Simulation summary

When As₄CdCuGe₂ in I4̄ (under biaxial strain of +1.2% in the (001) plane) is calculated with PET-MAD-S 1.6 (machine-learned potential), the mean atomic volume is 23.4 Å³ per atom. When B₂BaGa₂O₇ in Cmcm (under biaxial strain of -4.5% in the (001) plane) is calculated with DFT-PBEsol, the mean atomic volume is 11.6 Å³ per atom. When unstrained B2BaGa2O7 (Cmcm) is measured, the volume is 12.36 Å³/atom (diffraction). We ran DFT-r2SCAN on BaCa₂NP in P4/mmm (P = 3 GPa) and found that its mean atomic volume is 23.5 Å³ per atom. We ran DFT-PBEsol on rocksaline MgN₂W (under biaxial strain of +2% in the (0001) plane) and found that its mean atomic volume is 10.0 Å³ per atom. We ran DFT-r2SCAN on CaAg6Ge2 in P4/mmm and found that its mean atomic volume is 19.1 Å³ per atom. We ran MACE-MPA-0 (machine-learned potential) on Ba3IrO6 in C2/m and found that its mean atomic volume is 17.5 Å³ per atom. When the Ru-Co-Ag compound RuCo₃Ag in R3m (P = 2 GPa) is calculated with DFT-PBEsol, the mean atomic volume is 12.3 Å³ per atom. When Ga₂Ge₂Te₅ in P3̄m1 (under biaxial strain of +0.5% in the (0001) plane) is calculated with r²SCAN+rVV10, the mean atomic volume is 27.0 Å³ per atom. We ran DFT-PBEsol on the hafnium zinc gallium nitride Hf₄ZnGaN₂ in P6̄m2 (+1% uniaxial deformation along [112̄0]) and found that its mean atomic volume is 15.2 Å³ per atom. We ran MACE-MPA-0 (machine-learned potential) on LiNa₂S₄Sb in C2 and found that its mean atomic volume is 25.0 Å³ per atom. When C₂PbSi₇ in Cm is calculated with DFT-r2SCAN, the mean atomic volume is 17.4 Å³ per atom. When GeSSe₃Sn in P2₁/m is calculated with PET-OMAD-S+D3(BJ) (machine-learned potential) (remark: doubtful: it relaxed to a cell whose proportions differ from the given one's by over 8%), the mean atomic volume is 21.4 Å³ per atom. We ran MS2 on CsNbS2 in P-6m2 and found that its mean atomic volume is 22.5 Å³ per atom. We ran SCAN+rVV10 on PbGe2Si5 in Pmm2 and found that its mean atomic volume is 22.4 Å³ per atom. When the yttrium germanide YGe₃ in I4/mmm is calculated with DFT-r2SCAN, the mean atomic volume is 20.1 Å³ per atom. We ran DFT-PBEsol on the thallium titanium oxide Tl₂Ti₂O₇ in C2/m and found that its mean atomic volume is 14.6 Å³ per atom. When the Mo-Cu compound MoCu₂ in I4/mmm is calculated with SG4, the mean atomic volume is 12.7 Å³ per atom. We ran DFT-r2SCAN on the magnesium tin mercury selenide MgSn₂HgSe₄ in P2/m and found that its mean atomic volume is 24.8 Å³ per atom. When CdAg3 in Pnma is calculated with PET-OMAD-S (machine-learned potential), the mean atomic volume is 17.4 Å³ per atom. When the Nb-V-Rh-Ga compound Nb₃V₃RhGa in R3 is calculated with DFT-r2SCAN, the mean atomic volume is 15.3 Å³ per atom. We ran DFT-HSE06 on the Cr-Co-Sn compound Cr₃Co₄Sn₂ in P3̄m1 (remark: not the ground state; doubtful) and found that its mean atomic volume is 14.6 Å³ per atom. When the Mg-Bi compound Mg₇Bi₂ in P3̄1m is calculated with DFT-r2SCAN, the mean atomic volume is 24.6 Å³ per atom. We ran MACE-MPA-0 (machine-learned potential) on Pd2Sn in Cmc21 and found that its mean atomic volume is 17.8 Å³ per atom. We ran DFT-r2SCAN on CrGeMn₂S₆ in R3 and found that its mean atomic volume is 18.0 Å³ per atom.